Task: estimate the r2SCAN0 result for In3Al2AsSb4 (R3m).
Answer: theoretical direct band gap 1.177 eV

Task: estimate the PBEsol result for Li4NCl (R-3m) (-1% biaxial strain in the (0001) plane).
Answer: theoretical direct band gap 1.973 eV

Q: What does HSE06 give for Ac4N2Te3 (C2/m)?
A: The theoretical direct band gap is 2.008 eV and the direction-averaged hole mass mh (harmonic mean) is 1.167 m0.

Q: What does DD-RSH-CAM give for CaSn2S3 (P-3m1)?
A: The theoretical direct band gap is 0.836 eV.

Q: What does DD-RSH-CAM give for Na2HgSe2 (I4/mmm)?
A: The theoretical direct band gap is 3.214 eV.

Task: estimate the r2SCAN result for Na2BaS2 (I4/mmm).
Answer: theoretical direct band gap 2.775 eV

Q: What does DD-r2SCANH+SOC give for GaAlB3N5 (R3m) (pressure: 10 GPa)?
A: The theoretical direct band gap is 5.624 eV.

Q: What does HSE06 give for CuCNS (P63mc) (-1% biaxial strain in the (10-10) plane)?
A: The theoretical direct band gap is 3.601 eV.
As measured, CuCNS (rhombohedral beta-CuCNS, R3m) has a smallest direct gap of 3.84 eV (film, UV-vis absorption).